- Fe10O9F11 [P1]: HSE06 calculated Eg 1.69 eV
- Ca2RhO4 [Cmmm]: r2SCAN calculated Eg 0.00 eV
- HfTi2Ni4Sb4 [I-42m]: HSE06 calculated Eg 0.90 eV
- TlAgThBr6 [P-31c]: r²SCAN+rVV10 calculated Eg 3.27 eV
- CaBi2O4 [C2/m]: GW (G₀W₀@r²SCAN) calculated Eg 3.28 eV
- zabuyelite (Li2CO3): HSE06 calculated Eg 7.20 eV; vs measured: optical gap 7.5 eV (roughly, between 7.1 and 7.6 eV by the onset's assumed shape, at 295 K, by reflection electron energy loss spectroscopy)
- Rb2LaGdO4 [P-3m1]: HSE06 calculated Eg 5.00 eV
- Ni5Sb(PO4)6 [R3]: r²SCAN+U calculated Eg 0.33 eV
- Rb2EuP2O7 [C2/c]: HSE06 calculated Eg 2.58 eV
- Nb3MoS6 [P6322]: HSE06 calculated Eg 0.10 eV
- Dy(OH)2Cl [P21/m]: HSE06 (remark: 4f levels left out) calculated Eg 6.26 eV
- FrTlO [C2/m]: HSE06 calculated Eg 1.92 eV
- RbBa2Mn2F11 [I4/mmm]: HSE06 calculated Eg 3.66 eV
- MnAu3 [P63/mmc]: r2SCAN calculated Eg 0.00 eV
- Rb2CeAcSe4 [P2/m]: HSE06 calculated Eg 3.12 eV
- C11H13N5 [P-1]: r²SCAN+rVV10 calculated Eg 4.26 eV